First-principles data

Crystal	Symmetry	System	experimental value	Functional	Remark	Result
thortveitite-type In2Ge2O7	-	(110)-oriented surface, 5.3 Å thin film	-	GGA-PBE	-	mean NN distance 1.852 angstrom; film thickness (nucleus to nucleus) 4.492 angstrom; smallest interatomic separation 1.779 angstrom
B2 KCl	Pm-3m	(110) surface, 8.1 Å film	bulk KCl (Fm-3m): band gap = 8.5 eV	HSE06@PBE	-	calculated minimum vertical band gap 5.359 eV
glaserite-type NaK3Se2O8	-	-	-	r²SCAN+rVV10	-	heat of formation -1.59 eV/atom
rock-salt PbSe	Fm-3m, cubic	(001)-oriented surface, 12.2 Å thin film	-	WC	doubtful: it includes the strain energy of another functional's geometry	surface formation energy 0.23 J/m²
Al4AsP3	P-43m, cubic	-	-	rSCAN	-	hole effective mass mh* harmonically averaged over directions 0.328 m₀
InOCl	Pmmn, orthorhombic	-	-	PBEsol+D3	-	calculated minimum vertical band gap 2.570 eV
MoSSe	P-3m1, trigonal	2D form, 3 ML	-	PBE+D3(BJ)	doubtful	electron affinity 4.63 eV
CsOs2O6	Fd-3m	-	a = 10.149 Å (β-pyrochlore)	GGA-PBEsol	-	a-axis lattice constant 10.17 angstrom
TiSi2	-	film with its surfaces parallel to the (001) planes, approx. thickness 8 Å, Ta instead of the outermost Ti	-	DFT-LDA	-	work function Φ 4.42 eV
SnPbO3	Cmcm, orthorhombic	-	SnPbO3 (Fd-3m): volume = 15.39 Å³/atom (diffraction)	GGA-PBEsol	-	atomic volume 14.0 Å³ per atom
MoSTe	Cm, monoclinic	2D form, 1-layer-thick film	-	rVV10	doubtful	electron affinity 4.32 eV
Al2SbAs	P-4m2, tetragonal	-	-	GGA-PBEsol	-	a-axis lattice constant 4.190 angstrom; c lattice constant 5.926 angstrom